First-principles data

Q: What does r²SCAN give for V₂FeH₆ (space group Fm-3m)?
A: The largest site-resolved magnetic moment is 2.05 Bohr magnetons, the volume magnetization μ0M is 1.21 T, the Fermi-level spin polarization magnitude is 99 % and the energy gain of the FM state over the most stable alternative spin configuration is 78.9 meV per magnetic atom.

Q: What does r²SCAN+rVV10 give for SrAu2S2 (space group I41/amd)?
A: The magnetic moment is 0.0 Bohr magnetons per atom.

Task: estimate the r²SCAN result for cubic perovskite EuNbO₃.
Answer: average volume per atom 13 Å3/atom
As measured, EuNbO3 (Imma) has a volume of 12.92 Å³/atom (90 K, diffraction).

Task: estimate the r²SCAN result for BaAu2Si2 (space group I4/mmm).
Answer: heat of formation -0.4 eV/atom

Task: estimate the r²SCAN+rVV10 result for Li₂HgGeSe₄ (space group Pmn2₁).
Answer: density ρ 5.14 g/cm^3, E_hull (compound itself excluded from the hull) -18 meV atom⁻¹ and E_coh 3.10 eV/atom
In the lab, Li2HgGeSe4 (Pmn21) shows a density of 5.119 g/cm³ (orthorhombic, calculated from X-ray cell).

Q: What does r²SCAN give for Al₂Te₃ (aluminum telluride) (space group Cc)?
A: The density ρ is 4.43 g/cm^3 and the E_coh is 3.35 eV/atom.
As measured, Al2Te3 (phase not stated) has a density of 4.5 g/cm³ (300 K) and a cohesive energy of 3.36 eV per atom (heats of formation).

Task: estimate the GGA-PBE result for K₂Pb₂O₃ (space group I2₁3) (spin-unpolarized).
Answer: density ρ 5.59 g/cm^3 and E_coh 3.68 eV/atom
Measurements on K2Pb2O3 (cubic, I213) find a density of 5.98 g/cm³.

Q: What does r²SCAN linear response give for CrO (chromium(II) oxide) (space group P4/mbm) (transition: Néel)?
A: The Curie-Weiss temperature from linear response is -1075 K.